First-principles data

trigonal FeCu$_3$C$_6$N$_6$ [P$\bar{3}$1m] by PBEsol -> magnetization M 0.06 Bohr magnetons per atom
trigonal SrMoF$_6$ [P312] by r²SCAN -> magnetization M 0.25 Bohr magnetons per atom
tetragonal CoPt$_2$Cu [P4/mmm] by LDA -> magnetization M 0.62 Bohr magnetons per atom
monoclinic VGe$_2$I$_6$ [C2/m] by r²SCAN -> magnetization M 0.33 Bohr magnetons per atom
CrAu4 [C2/m] by MS-PBEl -> magnetization M 0.00 Bohr magnetons per atom
trigonal CoPdAu$_2$In [P3m1] by LDA (remark: not the ground state) -> magnetization M 0.37 Bohr magnetons per atom
Heusler Co2FeSn [Fm-3m] by v2-sregTM -> magnetization M 1.48 Bohr magnetons per atom [measured: Co2FeSn (Fm-3m): saturation moment per atom 1.295 μB (film, 5 K, magnetometry)]
NbCoGa2 [P4/mmm] by HISS -> magnetization M 0.29 Bohr magnetons per atom
Ni3In [P63/mmc], -1.6% uniaxial strain along [1-100] by r²SCAN -> magnetization M 0.21 Bohr magnetons per atom
CoAg2SnTe4 [I-42m] by PBEsol (remark: not the ground state) -> magnetization M 0.22 Bohr magnetons per atom
orthorhombic SrEuIr$_4$Ge$_4$ [Cmmm] by HSE06 -> magnetization M 0.70 Bohr magnetons per atom
trigonal VInBiF$_6$ [P3] by TASK -> magnetization M 0.33 Bohr magnetons per atom